* NdP5 (neodymium phosphide) (P21/m): DFT (r2SCAN) energy given off on taking up O2 7.82 eV per molecule, mass that the first step takes up as O2 21.4 %
* K-Mg-Pb compound K2MgPb (Cmcm): DFT (r2SCAN) density 3.22 g/cm³, energy above competing phases -52 meV/atom, cohesive energy 1.80 eV/atom
* Ti-Re-Fe compound Ti3ReFe4 (Im-3m): DFT (LDA) net magnetic moment 0.29 μB per atom
* CdMoBr6 (cadmium molybdenum bromide) (C2): r2SCAN+rVV10 largest atomic moment 1.51 μB, magnetisation 0.10 T, lead of parallel spins over the best other order 5 meV per magnetic atom
* Ce3B10C4 (Amm2): DFT (r2SCAN) largest atomic moment 0.88 μB, magnetisation 0.20 T, size of the spin polarisation at Fermi level 46 %, lead of parallel spins over the best other order 22 meV per magnetic atom
* MgCr2SiO6 (P-1): r2SCAN+U density 4.21 g/cm³, energy above competing phases 82 meV/atom
* Ti5As3 (titanium arsenide) (P63/mcm): DFT (r2SCAN) density 6.07 g/cm³, energy above competing phases 30 meV/atom, cohesive energy 4.97 eV/atom, states at Fermi level 0.66 per eV per atom
* RbAuO2 (rubidium gold oxide) (Cmcm): r2SCANh volume 21.5 Å³ per atom [experimental value: volume 20.89 Å³/atom (diffraction)]
* NaMn4HO4 (I-4): hybrid DFT (HSE06) volume 13.3 Å³ per atom
* cubic rubidium cadmium fluoride: DFT (r2SCAN) density 4.92 g/cm³, energy above competing phases -29 meV/atom, cohesive energy 3.60 eV/atom [experimental value: density 4.971 g/cm³ (perovskite (cubic), 298 K, X-ray)]
* Mg4V4B6O5 (R-3m): DFT-PBE shear modulus 134 GPa, Young's modulus 330 GPa
* lithium holmium fluoride (P2/m): r2SCAN+rVV10 (remark: 4f moments left out) net magnetic moment 0.00 μB per atom [experimental value: LiHoF4 (scheelite, I41/a): saturation moment per atom 1.16 μB (4.2 K)]